Calculated properties

Ir0.254Rh0.746 (space group Fm-3m), random alloy / r2SCAN meta-GGA / ΔH_f -0.02 eV atom⁻¹
Sr2RhO4 (space group I41/acd) / r2SCAN meta-GGA / ΔH_f -2.22 eV atom⁻¹
Y0.5La0.5VO3 (space group P2_1/c, monoclinic), random solid solution / r2SCAN+U / ΔH_f -3.26 eV atom⁻¹
La0.5Pb0.5Se (space group Fm-3m, cubic), random solid solution / r2SCAN+rVV10 (remark: The cell didn't keep the structure that is given, since its atoms moved up to 1.4 Å from their sites, so its values are those of a distorted form) / ΔH_f -1.44 eV atom⁻¹
SrRu2O6 (space group P6_3/mcm, hexagonal) / r2SCAN meta-GGA / ΔH_f -1.66 eV atom⁻¹
Ti5N2 (space group C2/c) / r2SCAN meta-GGA / ΔH_f -1.22 eV atom⁻¹
Ir0.133Si0.867C (space group F-43m, cubic), random solid solution / r2SCAN meta-GGA / ΔH_f -0.05 eV atom⁻¹
Mg0.25Mn0.75CuSb (space group F-43m), random alloy / r2SCAN meta-GGA / ΔH_f -0.18 eV atom⁻¹
Bi0.65Lu0.35VO4 (space group I4_1/a, tetragonal), random solid solution / r2SCAN meta-GGA / ΔH_f -2.50 eV atom⁻¹
V0.25Zr0.75N (space group Fm-3m), random alloy / r2SCAN meta-GGA / ΔH_f -1.74 eV atom⁻¹
SrZnSb0.5As0.5F (space group P4/nmm, tetragonal), random solid solution / r2SCAN meta-GGA / ΔH_f -2.04 eV atom⁻¹
4H-tin disulfide / r2SCAN+rVV10 / ΔH_f -0.52 eV atom⁻¹ [measured: SnS2 (hexagonal, P-3m1): formation enthalpy = -153.6 kJ/mol (298.15 K)]
Ba4N2F (space group R-3m, rhombohedral) / r2SCAN+rVV10 / ΔH_f -1.43 eV atom⁻¹
Ag7AsS6 (space group P2_13, cubic) / r2SCAN meta-GGA / ΔH_f -0.15 eV atom⁻¹ [measured: formation enthalpy = -201 kJ/mol (by electromotive force measurements)]
ZnIn2Se2Te2 (space group I-4, tetragonal), random solid solution / r2SCAN+rVV10 / ΔH_f -0.59 eV atom⁻¹
GaS0.364Te0.636 (space group P6_3/mmc, hexagonal), random solid solution / r2SCAN+rVV10 / ΔH_f -0.51 eV atom⁻¹
La0.5Fe0.5Pd3 (space group Pm-3m, cubic), random solid solution / r2SCAN meta-GGA / ΔH_f -0.43 eV atom⁻¹
Y0.75Mn0.25CoGe (space group Pnma, orthorhombic), random solid solution / r2SCAN meta-GGA (remark: One of its two starts of the spins gave no result, and may have been far lower, so its energies are only upper limits) / ΔH_f -0.49 eV atom⁻¹
Hf2ZrC3 (space group P-3m1, trigonal) / r2SCAN meta-GGA / ΔH_f -1.05 eV atom⁻¹
K2Sn(SH)6 (space group R-3, rhombohedral) / r2SCAN+rVV10 / ΔH_f -0.56 eV atom⁻¹
Cu2Cd0.2Zn0.8GeTe4 (space group I-42m), random alloy / r2SCAN+rVV10 / ΔH_f -0.20 eV atom⁻¹
C20H4F10O6 (space group P2_1/c, monoclinic) / r2SCAN+rVV10 / ΔH_f -0.60 eV atom⁻¹
ZnGe0.125Si0.875N2 (space group Pna2_1, orthorhombic), random solid solution / r2SCAN meta-GGA / ΔH_f -0.89 eV atom⁻¹
Sr0.255Pb0.745S (space group Fm-3m, cubic), random solid solution / r2SCAN+rVV10 / ΔH_f -1.13 eV atom⁻¹